DFT results

| Compound | Space group | Case | Functional | Remark | Result | experimental value |
|---|---|---|---|---|---|---|
| Ga4Al2P3As3 | Cm | +3% uniaxial strain along [010] | DFT-PBEsol | - | theoretical smallest direct gap 0.781 eV | - |
| Cu2 I6 Li1 Sb1 | #83 | - | MS2 | doubtful: it includes the strain energy of another functional's geometry | formation energy -0.01 eV per atom | - |
| Hf1 S1 Se1 | - | nanosheet | HSEsol | - | theoretical band gap 1.39 eV | - |
| YScGaN3 | C2/m | - | optB88-vdW | - | hole mass (harmonic mean over directions) 0.440 m_e | - |
| moschelite (HgI) | #139 | - | PBE0@PBE | - | theoretical smallest direct gap 3.274 eV | - |
| ilmenite CdSnO<sub>3</sub> | - | +0.8% uniaxial strain along [0001] | DFT-PBEsol | - | mean electron effective mass 0.16 electron masses | - |
| Ge3 N8 Zr3 | #166 | - | DFT-PBE | - | mean electron effective mass 0.54 electron masses | - |
| N2 Si1 Zn1 | #160 | at 5 GPa | MS2 | - | hole mass (harmonic mean over directions) 0.628 m_e | - |
| rock-salt TaN | - | - | DFT-r2SCAN | - | volume 10.6 Å³ per atom | TaN (P6/mmm): volume 11.31 Å³/atom (diffraction) |
| Co1 La2 Mn1 Si2 | #115 | +2% biaxial strain in the (001) plane | DFT (LDA) | - | density of states within about 0.2 eV of the Fermi level 0.902 states/eV per atom; largest spin moment on one atom 0.000 μB | - |
| Cu1 Na1 S1 | #129 | +3% biaxial strain in the (001) plane | DFT-r2SCAN | - | volume 17.3 Å³ per atom | - |
| Hf1 O8 Ta1 Zr2 | #115 | - | DFT (LDA) | - | theoretical band gap 0.00 eV | - |
| Nb1 S4 Se4 Ta1 Zr2 | - | nanosheet, +1.5% biaxial strain in its plane | DFT-r2SCAN | doubtful | work function 5.24 eV | - |
| AgLi | P4/mmm | - | RPBE | - | formation energy -0.23 eV per atom | - |
| In2 N4 Sc1 Y1 | #8 | -2% biaxial strain in the (100) plane | DFT-r2SCAN | - | longest distance from N to its first shell of neighbours 2.381 Å; strain normal to the (100) plane 1.043 % | - |
| alpha-Ga<sub>4</sub>GeO<sub>8</sub> | - | - | BLYP | - | theoretical smallest direct gap 1.491 eV | - |
| Mg1 S2 Sn1 | #107 | - | LDA (VWN) | - | theoretical band gap 1.14 eV | - |
| Au1 In1 | #166 | - | PBE+D3(BJ) | - | volume 22.0 Å³ per atom | - |
| Pb2 S1 Te1 | #59 | - | DFT-PBEsol | doubtful: the gap is so narrow that the bands may be inverted | hole mass (harmonic mean over directions) 0.115 m_e | - |
| Cu3 Ni1 | #166 | - | DFT-r2SCAN | doubtful: it includes the strain energy of another functional's geometry | formation energy 0.02 eV per atom | - |
| Cu4 Se1 Te3 | #99 | - | vdW-DF-cx | - | theoretical band gap 0.00 eV | - |
| Cd1 Ni3 O4 | #12 | - | DFT-PBEsol | - | density of states within about 0.4 eV of the Fermi level 0.352 states/eV per atom; largest spin moment on one atom 1.440 μB | - |
| O2 Zr1 | #152 | - | DFT-PBE | - | formation energy -3.15 eV per atom | O2 Zr1 (baddeleyite, P21/c): formation enthalpy -1100.6 kJ/mol |
| CoCuAl2 | P4/mmm | on the lattice of RhCuAl2 | DFT-PBE | - | theoretical band gap 0.00 eV | - |
| Ba1 Ge1 O3 | #155 | on the lattice of PbGeO3 | PBE+D3 | - | theoretical smallest direct gap 1.525 eV | - |
| Ca2TiTaO6 | P4/mmm | at 12 GPa | LAK | - | density of states within about 0.2 eV of the Fermi level 0.191 states/eV per atom | - |
| Cd1 O4 Sn3 | #12 | +1.2% biaxial strain in the (001) plane | rev-vdW-DF2 | - | energy relative to the unstrained cell 1.721 meV/atom; mean in-plane stress, positive in tension 1.542 GPa | - |
| CoRu | Pm-3m | - | MACE-MPA-0 (machine-learned potential) | - | formation energy 0.33 eV per atom | - |
| H4NF | P63mc | -1% biaxial strain in the (0001) plane | PET-OMat-S (machine-learned potential) | - | volume 10.2 Å³ per atom | unstrained H4NF (P63mc): volume 10.17 Å³/atom (diffraction) |
| Na2 S6 Te1 V3 | #189 | +2.25% shear strain between [0001] and [1-100] | DFT-r2SCAN | - | density of states within about 0.4 eV of the Fermi level 0.417 states/eV per atom; energy relative to the unstrained cell 0.295 meV/atom; shear stress 0.221 GPa | - |
| super-Cmcm InSb | - | - | DFT (LDA) | - | theoretical band gap 0.00 eV | InSb (sphalerite, F-43m): band gap 0.17 eV (300 K, direct) |
| Nb1 Se4 Tl3 | #217 | on the lattice of Tl3VSe4 | DFT-HSE06 | - | theoretical smallest direct gap 2.702 eV | - |